Simulation summary

Compound, Space group, Functional, Unit cell dimension a [Å], Unit-cell edge length c [Å], lab value
ThSi2, P6/mmm, HSE06, 4.102, 4.157, "a = 4.136, c = 4.126 Å (X-ray diffraction)"